We ran DFT-r2SCAN on Mg2LaSi2 (I4/mmm, No. 139) and found that its lattice constant a is 4.338 Å and its lattice constant c is 11.49 Å.

When CuSiO3 (Pmma) is calculated with DFT-PBEsol (remark: not the ground state), the largest spin moment on one atom is 0.686 μB.

When the (001) surface plane of Mg3MoN3 (Cmcm, No. 63) (11.1 Å film) is calculated with r²SCAN+SOC, the density of states within about 0.2 eV of the Fermi level is 0.198 states/eV per atom.

We ran DFT-HSE06 on Sb substituting for N (site 2 of 2) in orthorhombic ZnSiN2 (Pna21) (1 in 16) and found that its lattice constant a is 5.421 Å, its lattice constant b is 6.410 Å, its lattice constant c is 5.108 Å, its mean distance from the doped site to its 2 nearest neighbours is 2.338 Å and its change in volume per atom is 7.722 %.

We ran DFT-r2SCAN on the (100) surface plane of SnSi4C (Imm2, No. 44) (3.6 Å film) and found that its electron affinity is 3.9 eV.

We ran r²SCAN+rVV10 on La2FePdO6 (R-3, No. 148) (remark: not the ground state) and found that its density of states within about 0.2 eV of the Fermi level is 0.203 states/eV per atom, its spin polarisation near the Fermi level is -100 % and its largest spin moment on one atom is 3.720 μB.

When V_Si^{×} (site 6 of 6) in Si3GeSn2 (P3m1, No. 156) (36-atom cell, from the pure elements) is calculated with PET-MAD-S 1.6 (machine-learned potential) (remark: doubtful: a label or description may not fit the structure that was computed), the formation energy is 1.6 eV.

When Sr3MoO6 (R-3) is calculated with DFT-HSE06, the lattice constant a is 9.792 Å and the lattice constant c is 11.44 Å.

We ran r²SCAN+rVV10 on the (10-10) surface plane of Pb3Sn3S2Se4 (P-3m1, No. 164) (7.3 Å film) and found that its calculated band gap is 0.9 eV.

We ran DFT-r2SCAN on V_Mn^{×} in MgMnRh2 (P4/mmm, No. 123) (32-atom cell, from the pure elements) and found that its formation energy is 3.1 eV.

We ran PET-OMAD-S (machine-learned potential) on In2Ag2Au2BiSb (Amm2) and found that its elastic Debye temperature is 155.0 K.

When Bi4SSe5 (Cm, No. 8) is calculated with rev-vdW-DF2, the volume is 29 Å³/atom.

When V_Zr^{×} in ZrTa2AlC2 (P63/mmc, No. 194) (48-atom cell) is calculated with DFT-PBEsol (remark: doubtful: the average over energy may be far from the value at the Fermi level itself, and can even change the other way), the density of states within about 0.4 eV of the Fermi level is 0.282 states/eV per atom.

When BeZnTe2 (P3m1, No. 156) is calculated with DFT-r2SCAN, the volume is 26 Å³/atom.

Measurements on Ga2Te5 (I4/m) find a smallest direct gap of 1.36 eV (film, optical absorption corrected for scattering). When Ga2Te5 (I4/m, No. 87) is calculated with N12-SX, the calculated smallest direct gap is 1.669 eV.

When Sn2Ge8S2Te7Se (Pm, No. 6) is calculated with DFT-r2SCAN (remark: doubtful: it includes the strain energy of another functional's geometry), the formation energy is -0.1 eV/atom.